{"compound": "ScGaO3", "space_group": "R3c", "system": "uniaxially strained by -2% along [0001]", "method": "DFT (PBEsol)", "theoretical direct band gap [eV]": 3.979}
{"compound": "MgZn2O3", "space_group": "Imm2", "method": "PBE0@PBE", "theoretical electronic band gap [eV]": 3.9, "experiment": "MgZn2O3 (alloy, P63mc): band gap = 3.99 eV (film, optical transmission)"}
{"compound": "RbKCa2F6", "space_group": "Fm-3m", "system": "+2% uniaxial strain along [001]", "method": "WC", "average volume per atom [Å3/atom]": 17}
{"compound": "rock-salt HfB", "space_group": "Fm-3m", "method": "DFT-LDA", "DOS within ~0.2 eV of EF [states/eV per atom]": 0.529, "mean Fermi velocity ⟨vF⟩ [10⁵ m/s]": 6.950}
{"compound": "InGaPAs", "space_group": "Pmm2", "system": "ε_biax = +1.5% in the (001) plane", "method": "DFT-LDA", "lowest q = 0 optical phonon frequency ν_opt (minus sign if imaginary) [cm^-1]": 66.56}
{"compound": "ordered Si0.5Ge0.125Sn0.375", "space_group": "P2", "system": "[010] axis strained by +3%, remaining dimensions unchanged", "method": "DFT (PBEsol)", "DOS within ~0.2 eV of EF [states/eV per atom]": 0.048, "strain energy per atom [meV per atom]": 7.061, "uniaxial stress σ (positive in tension) [GPa]": 3.011}
{"compound": "ScAu2", "space_group": "I4/mmm", "system": "constrained to the ScCu2 lattice", "method": "DFT-LDA", "DOS within ~0.2 eV of EF [states/eV per atom]": 0.271, "mean Fermi velocity ⟨vF⟩ [10⁵ m/s]": 6.603}
{"compound": "ordered CdSe0.5Te0.5", "space_group": "P-4m2", "method": "DFT (PBEsol)", "shear modulus (VRH average) [GPa]": 14.53, "Young's modulus E in the Hill approximation [GPa]": 39.46, "energy relative to the P3m1 phase [meV per atom]": -5.36, "ν_VRH": 0.358, "isotropic aggregate VP [km s⁻¹]": 3.381}
{"compound": "VTaSe4", "space_group": "Cmmm", "system": "uniaxially strained by -0.75% along [001]", "method": "CHGNet 0.3.0 (machine-learned potential)", "average volume per atom [Å3/atom]": 23}
{"compound": "gahnite (zinc aluminate)", "system": "ε_biax = -2.4% in the (001) plane", "method": "DFT (PBE)", "theoretical electronic band gap [eV]": 4.0}
{"compound": "ordered Cd0.5Zn0.5S", "space_group": "P3m1", "system": "[1-100] axis strained by +1.5%, remaining dimensions unchanged", "method": "DFT (PBE)", "mh* (harmonic average over directions) [m₀]": 0.406, "strain energy per atom [meV per atom]": 1.068, "uniaxial stress σ (positive in tension) [GPa]": 1.276}
{"compound": "sodium monoxide", "space_group": "Fm-3m", "method": "r2SCAN meta-GGA", "E_form [eV/atom]": -1.4, "experiment": "formation enthalpy = -414.22 kJ/mol (298.15 K)"}
{"compound": "Mg3SbBi", "space_group": "P3m1", "system": "+1.6% biaxial strain in the (0001) plane", "method": "DFT (PBE)", "strain energy per atom [meV per atom]": 3.906, "mean in-plane normal stress in the tension-positive convention [GPa]": 1.317}
{"compound": "TiTaNb2", "space_group": "Pmmm", "system": "constrained to the TiTaW2 lattice", "method": "DFT (PBEsol)", "DOS within ~0.2 eV of EF [states/eV per atom]": 1.487, "mean Fermi velocity ⟨vF⟩ [10⁵ m/s]": 4.414}
{"compound": "cadmium selenate", "space_group": "Cmcm", "system": "uniaxially strained by +0.75% along [100]", "method": "DFT (PBE)", "longest Cd bond length in the first coordination shell [Å]": 2.382, "average Poisson strain [%]": -0.310}
{"compound": "Mn3Fe2SiC", "space_group": "Cmcm", "method": "DFT (PBE)", "E_form [eV/atom]": -0.2}